First-principles data

compound, symmetry, system, method, electron affinity (EA) [eV], observed
tetragonal GaAlN₂, "P4/mmm, No. 123", "(110) slab, 8.3 Å thick", rSCAN, 3.12, -
monoclinic gallium oxide, -, "(100) slab, 11.9 Å thick", HSE06@PBE, 4.42, "electron affinity 4 eV (single crystal, (100) face, photoemission spectroscopy)"
trigonal InY₂AlN₄, "P3m1, No. 156", "(112̄0) slab, 3.6 Å thick", HSE06@PBE, 2.06, -
orthorhombic MgHf₂O₅, "Cmcm, No. 63", "(001) slab, 15.5 Å thick", GGA-PBEsol, 1.75, -